{"formula": "LaSiGeTaO8", "sg": "I-4m2", "case": "(100) surface, 6.9 Å film", "xc": "DFT-PBE", "remark": "doubtful: it includes the strain energy of another functional's geometry", "surface energy [J/m²]": 0.53}
{"formula": "NbWS2Se2", "sg": "Cm", "case": "freestanding sheet, layer count 2", "xc": "PBE+D3(BJ)", "density of states within about 0.2 eV of the Fermi level [states/eV per atom]": 0.546}
{"formula": "niobium titanium oxide NbTiO4", "sg": "I-4m2", "xc": "DFT-PBE", "density of states within about 0.2 eV of the Fermi level [states/eV per atom]": 0.581, "spin polarisation near the Fermi level [%]": 73.27, "largest spin moment on one atom [μB]": 0.411}
{"formula": "TiNbB4", "sg": "Immm", "xc": "DFT-PBEsol", "mean distance from Nb to its 12 nearest neighbours [Å]": 2.399}
{"formula": "Sn2GeSiO8", "sg": "Imm2", "xc": "DFT-r2SCAN", "bulk modulus [GPa]": 225}
{"formula": "ordered InGa0.5Al0.5O3", "sg": "P-6m2", "case": "Zr dopant on an In site, 1 out of 6", "xc": "DFT-PBE", "substitution energy [eV]": -3.79}
{"formula": "Mo2ReS3Se3", "sg": "Cm", "xc": "rev-vdW-DF2", "formation energy [eV per atom]": -0.65}
{"formula": "CuPt-ordered In0.5Al0.5P(11-20) surface", "sg": "R3m", "case": "thickness t = 6.0 Å", "xc": "HSE03", "calculated smallest direct gap [eV]": 1.051, "measured": "In0.5Al0.5P (alloy, F-43m): smallest direct gap = 2.69 eV (film, 5 K)"}
{"formula": "ordered Na0.25Li0.75H2N", "sg": "C2", "xc": "DFT-PBEsol", "hole mass (harmonic mean over directions) [m_e]": 2.835, "highest zone-centre vibration of the computed cell [cm⁻¹]": 3395}
{"formula": "zinc-blende ZnS", "sg": "F-43m", "case": "neutral O interstitial, 32-atom cell", "xc": "DFT-PBEsol", "largest shift of a host atom [Å]": 0.477}
{"formula": "ordered Ga0.5In0.5N", "sg": "R-3m", "xc": "DFT-PBE", "lattice constant a [Å]": 3.177, "lattice constant c [Å]": 15.64, "density [g/cm³]": 7.744, "mean distance to the nearest neighbour [Å]": 2.217, "shortest distance between two atoms [Å]": 2.181}
{"formula": "AlN", "sg": "F-43m", "case": "neutral N vacancy, 54-atom cell", "xc": "DFT-PBEsol", "remark": "doubtful: the moment doesn't fit the electron count, so bands are partly filled on this k-mesh", "calculated widest gap near the Fermi level [eV]": 2.634, "calculated gap between filled and empty levels [eV]": 0.000, "measured": "undoped AlN (zincblende, F-43m): band gap = 5.4 eV (indirect)"}
{"formula": "ordered Ge1.5Si1.5N4", "sg": "R3", "case": "C dopant on a N site (next to 2 Ge and 1 Si), 1 out of 16", "xc": "HSE06@PBE", "remark": "doubtful", "calculated widest gap near the Fermi level [eV]": 2.261}
{"formula": "ordered Zr0.5Ti0.5O2", "sg": "P2/c", "xc": "WC", "remark": "doubtful: it includes the strain energy of another functional's geometry", "formation energy [eV per atom]": -3.29, "measured": "ZrTiO4 (orthorhombic alpha-PbO2 type, disordered, Pbcn): formation enthalpy = -2015 kJ/mol (powder, 298 K, oxide-melt solution calorimetry with tabulated oxide enthalpies)"}
{"formula": "CrI3", "sg": "P3112", "xc": "DFT (LDA)", "magnetic moment [μB per atom]": 0.75, "measured": "saturation moment per atom = 0.775 μB"}
{"formula": "ordered PbSe0.75S0.25", "sg": "Pm-3m", "xc": "MACE-MPA-0 (machine-learned potential)", "volume [Å³ per atom]": 29.5}
{"formula": "ScGe2SbSe5", "sg": "P3m1", "case": "freestanding sheet, number of layers: 1", "xc": "DFT-r2SCAN", "remark": "doubtful", "electron affinity [eV]": 5.51}
{"formula": "Ca3PbF8", "sg": "Pm-3m", "xc": "HSE06@PBE", "calculated widest gap near the Fermi level [eV]": 6.473, "calculated gap between filled and empty levels [eV]": 6.473}
{"formula": "ordered Mg0.5Zn0.5O", "sg": "P3m1", "case": "neutral Zn monovacancy (site 2 of 3), relative to the pure elements, supercell of 36 atoms", "xc": "MACE-MPA-0 (machine-learned potential)", "formation energy [eV]": 4.39}
{"formula": "intermetallic MnCoPd2(110) surface", "sg": "Pmmm", "case": "thickness t = 8.9 Å", "xc": "DFT-PBE", "magnetic moment [μB per atom]": 1.65}
{"formula": "NaSrAs", "sg": "P-62m", "case": "(10-10) surface, 13.5 Å film", "xc": "DFT-PBEsol", "electron affinity [eV]": 2.32}
{"formula": "α-elemental iron(110) surface", "case": "thickness t = 10.0 Å", "xc": "PW91", "density of states within about 0.2 eV of the Fermi level [states/eV per atom]": 1.183, "spin polarisation near the Fermi level [%]": 17.21, "largest spin moment on one atom [μB]": 2.461}
{"formula": "ordered YTa0.5Nb0.5O4", "sg": "P2", "case": "neutral O monovacancy (site 2 of 4), cell size N_atoms = 24", "xc": "DFT-PBE", "largest shift of a host atom [Å]": 0.230}
{"formula": "Sn2GeSTe2", "sg": "P3m1", "case": "Bi dopant on a Ge site, 1 out of 4", "xc": "DFT-PBE", "substitution energy [eV]": 0.31}